DFT results

Y2ScInN4 (Cm) by DFT (LDA) → calculated minimum direct band gap 1.297 eV
cubic KAgSnF₆ (F-43m, #216) by PBE+D3(BJ) → lowest Γ-point phonon frequency excluding acoustic modes (imaginary reported as negative) -84.35 1/cm
SnC11 (P-6m2) by GFN1-xTB (tight binding) → lowest Γ-point phonon frequency excluding acoustic modes (imaginary reported as negative) -1080 1/cm
trigonal TiTaW₂ (P-3m1, #164), uniaxial ε_[11-20] = +2%, ε_⊥ = 0 by LAK → density of states within about 0.4 eV of the Fermi energy 0.985 states/eV per atom, energy relative to the unstrained structure 6.105 meV atom⁻¹, uniaxial stress (+ tensile, − compressive) 5.996 GPa
trigonal Ga₅AlAs₆ (P3m1, #156) by HSE06@PBE → calculated band-gap energy 1.39 eV
germanium(II) telluride, 2D sheet by PET-OMAD-S (machine-learned potential) → lowest Γ-point phonon frequency excluding acoustic modes (imaginary reported as negative) 55.26 1/cm
Pb2TiSnO6 (P4mm), -1.2% uniaxial strain along [001] by DFT-PBE → conduction-band effective mass 0.47 mₑ
Ruddlesden–Popper Ca₃Mn₂O₇ (Cmc2₁, #36) by DFT-r2SCAN → a-axis lattice constant 19.39 angstrom, lattice parameter b 5.248 angstrom, c-axis length 5.252 angstrom, mass per unit volume 4.253 g/cc, ⟨d_NN⟩ 1.996 angstrom, shortest center-to-vertex distance in the Mn coordination polyhedron 1.885 angstrom [experiment: a = 5.242, b = 5.24, c = 19.354 Å (Ruddlesden-Popper n=2, polar orthorhombic A2_1am, ceramic, 207 K, A2_1am setting, powder XRD, on the paper's own axes)]
hexagonal CdZn₂Te₃ (P6₃mc, #186) by PET-OMat-S (machine-learned potential) → bulk elastic modulus 39 GPa
orthorhombic TiTaSi (Pnma, #62), lattice fixed to that of HfTaSi by DFT-PBEsol → ⟨d_NN⟩ 2.634 angstrom, mean distance between the titanium site and the 9 closest atoms 2.903 angstrom
perovskite-type GdRh₃B, -2.4% uniaxial strain parallel to [001] by MACE-MPA-0 (machine-learned potential) → energy relative to the unstrained structure 6.397 meV atom⁻¹, uniaxial stress (+ tensile, − compressive) -5.754 GPa
trigonal MnFe₂Ni₉ (P-3m1, #164), +3% uniaxial strain parallel to [11-20] by MEAM (force field) → cell volume per atom 11.4 Å^3/atom